Computed values

1. Al7N2P3As2 in Imm2, No. 44: GFN1-xTB (tight binding) VRH shear modulus G 32.02 GPa, E_VRH 83.80 GPa, VRH Poisson's ratio 0.309, empirically predicted hardness HV 4.835 GPa, aggregate compressional wave velocity VP 6.259 km/s, S-wave velocity of the polycrystalline material 3.294 km/s
2. HfTiTa2Si4 in Pmm2, No. 25: r2SCAN+rVV10 computed electronic band gap 0.00 eV
3. CdSn3O4 in Pm-3m, No. 221: DFT (PBEsol) density 7.257 g/cm^3, mean nearest-neighbour distance 2.479 Å, unit cell dimension a 4.958 Å, average Sn-site bond length (6 nearest neighbors) 2.479 Å
4. WMoO6 in P21, +1% uniaxial strain along [100]: DFT (PBEsol) computed electronic band gap 1.21 eV
5. cubic diamond (C), ε_[001] = -1%, uniaxial: DFT (PBE) density 3.533 g/cm^3, mean nearest-neighbour distance 1.542 Å, shortest bond length from C to its first coordination sphere 1.542 Å, longest C bond length in the first coordination shell 1.542 Å, mean strain normal to the load axis 0.111 %; vs expt.: unstrained C (diamond, Fd-3m): density = 3.52 g/cm³ (300 K)
6. TaWC in C2/m, No. 12: MACE-MPA-0 (machine-learned potential) V/N 13.1 Å³ per atom
7. IrV3O8 in C2/m: MACE-MPA-0 (machine-learned potential) VRH shear modulus G 81.23 GPa, E_VRH 216.0 GPa, VRH Poisson's ratio 0.329, aggregate compressional wave velocity VP 7.180 km/s, S-wave velocity of the polycrystalline material 3.622 km/s, θD^el 550.9 K
8. Bi2AlFeO6 in Amm2, No. 38: DFT (PBE) V/N 14.5 Å³ per atom
9. Ga5InSb6 in P3m1, No. 156: r2SCAN+D3(BJ) (remark: doubtful: it includes the strain energy of another functional's geometry) heat of formation -0.21 eV/atom
10. Pt8In2Bi in P4/mmm, No. 123: DFT (PBE) density 16.83 g/cm^3, mean nearest-neighbour distance 2.846 Å, unit cell dimension a 4.047 Å, c 12.05 Å, average Bi-site bond length (8 nearest neighbors) 2.837 Å
11. Ge2SiN4 in Cc, No. 9, uniaxially strained by -3% along [010], zero transverse strain: DFT (r2SCAN) (remark: doubtful) hole effective mass (harmonic mean over directions) 1.312 m_e
12. berthierite (FeSb2S4), at 8 GPa: PET-OMAD-S (machine-learned potential) V/N 17.2 Å³ per atom; vs expt.: FeSb2S4 (Pnma) at ambient pressure: volume = 21.77 Å³/atom (diffraction)
13. MgCdZnO3 in P3m1, No. 156: HSE06@PBE computed electronic band gap 2.72 eV
14. LiH4BiO4 in P2/m, No. 10: PBE+D3(BJ) electron band mass 0.71 m_e
15. W2SeTe3 in Pm, +3% uniaxial strain along [010]: r2SCAN+rVV10 DOS near EF (about ±0.4 eV) 0.235 states/eV per atom
16. TiNb2TaC4 in P2/m, No. 10, (100) in-plane biaxial strain of +2.4%: DFT (LDA) DOS near EF (about ±0.2 eV) 0.357 states/eV per atom
17. Nb3V3SnGe in Pmm2, No. 25: DFT (PBE) longest Sn bond length in the first coordination shell 2.906 Å
18. Ba2LaNbO6 in C2/m, No. 12, (010) in-plane biaxial strain of -1.6%: AM05 computed min. direct gap 3.199 eV
19. TiV2TaO8 in Pm, No. 6: revTPSS magnetization M 0.25 μB/atom
20. Bi2S3, nanosheet, strained +2% along both in-plane axes: SCAN E_vac − E_CBM 4.67 eV
21. Cu2O in R-3m, No. 166, uniaxially strained by +2.4% along [1-100], zero transverse strain: DFT (PBEsol) mean nearest-neighbour distance 1.853 Å, shortest bond length from O to its first coordination sphere 1.849 Å, longest O bond length in the first coordination shell 1.870 Å
22. WMoSe3Te, nanosheet: HSE06@PBE computed min. direct gap 1.730 eV
23. PbTiO3 in Amm2, No. 38: GW (G0W0@LDA) computed electronic band gap 3.36 eV
24. ordered In0.5Ga0.5Sb in P3m1, No. 156, ε_[1-100] = +1.5%, uniaxial: DFT (PBE) mean strain normal to the load axis -0.342 %
25. ScMn2 in P63/mmc, No. 194: MACE-MPA-0 (machine-learned potential) heat of formation -0.20 eV/atom
26. Hg2CrO4, sheet: AM05 (remark: doubtful: it relaxed to a cell whose proportions differ from the given one's by over 8%) ionization potential (IP) 6.73 eV
27. Ni in Fm-3m, No. 225: DFT (LDA) incompressibility 251 GPa; vs expt.: bulk modulus = 186 GPa
28. PbSi2CGe2 in P3m1: DFT (PBEsol) (remark: doubtful: the cells may differ in a second way, such as a distortion that only some of them made, so their differences needn't come from the stated change) density 6.412 g/cm^3, mean nearest-neighbour distance 2.292 Å, unit cell dimension a 3.202 Å, c 12.27 Å, average Pb-site bond length (4 nearest neighbors) 3.167 Å
29. HfWO5 in Pmn21, No. 31, ε_[100] = -3.6%, uniaxial: RPBE computed min. direct gap 1.028 eV
30. ordered Ge0.5Si2.5N4 in F-43m, No. 216: GFN1-xTB (tight binding) computed min. direct gap 3.726 eV
31. HfGe2SiO8 in Pmmm, No. 47: SevenNet-l3i5 (machine-learned potential) heat of formation -2.20 eV/atom
32. NaTiSSe in Pmm2, No. 25, (001) in-plane biaxial strain of +2%: DFT (LDA) V/N 25.1 Å³ per atom